| formula | space group | case | theory | remark | result | lab value |
|---|---|---|---|---|---|---|
| KInTe2 | I4/mcm | - | a fit to the RPA's screening (on r²SCAN's bands) | - | screening wavenumber 1.14 Å⁻¹ | - |
| CuGeAsSe | R3m | - | hybrid DFT (HSE06) | - | magnetic moment per atom 0.0 μ_B/atom | - |
| Bi$_3$PbIn$_4$ | I4/mcm | (100)-oriented surface | r²SCAN+rVV10 | - | E$_{vac}$ − E$_F$ 4.0 eV | - |
| Mg14AgIn | P4/mmm | - | DFT (r2SCAN) | - | bulk elastic modulus 43 GPa | - |
| MnNi4Ga3 | P4/mmm | (100) surface | DFT (r2SCAN) | - | surface formation energy 1.4 J m-2 | - |
| Ni$_2$ZnO$_4$ | I4$_1$/a | - | r²SCAN+U | - | bulk elastic modulus 190 GPa | - |
| A-site-ordered perovskite V$_4$Cu$_3$YO$_{12}$ | - | - | DFT (r2SCAN) | - | bulk elastic modulus 237 GPa | - |
| Fe$_3$ScSi$_2$ | Pmmn | - | DFT (r2SCAN) | - | theoretical bandgap energy 0.0 eV | - |
| La4Co2Sn5 | C2/m | (20-1) surface | the study of a molecule's splitting in DFT (r²SCAN, on a path from the gas that only a learned potential relaxed) | on (20−1) | ΔE‡_diss from H$_2$O(g) (r²SCAN) 0.00 eV | - |
| Ba3Si2As4 | C2/c | - | hybrid DFT (HSE06) | - | atomic volume 31 Å3/atom | volume 30.00 Å³/atom (diffraction) |
| SrLaMnSbO6 | Pc | - | r²SCAN+U | - | atomic volume 13 Å3/atom | - |
| Au$_3$Sb | Pmmn | - | DFT (r2SCAN) | - | magnetic moment per atom 0.0 μ_B/atom | - |
| Zn$_2$GeSe$_4$ | I$\bar{4}$2m | - | hybrid DFT (HSE06) | - | theoretical minimum vertical gap between the valence and conduction bands 2.55 eV; theoretical band gap with SOC 2.42 eV; mass per unit volume 4.93 g/cc; E$_{hull}$ (compound itself excluded from the hull) 20 meV/atom | - |
| AlIr$_7$ | Fm$\bar{3}$m | (211)-oriented surface | DFT (r2SCAN) | - | surface formation energy 2.8 J m-2 | - |
| Ga$_{31}$MnSb$_{24}$As$_8$ | Cm | - | r²SCAN+rVV10 | - | mass per unit volume 5.54 g/cc; E$_{hull}$ (compound itself excluded from the hull) 28 meV/atom; cohesion energy 3.19 eV per atom; electronic DOS g(E$_F$) 0.10 per eV per atom | - |
| wadsleyite (Mg2SiO4) | Imma | (001) surface | band alignment in G0W0 (on r²SCAN's bands) | about 0.3 eV less on a face of like energy | G0W0 ionization potential of the most stable surface 9.41 eV; depth of the G0W0 conduction band minimum below the vacuum level at the most stable surface 1.01 eV | - |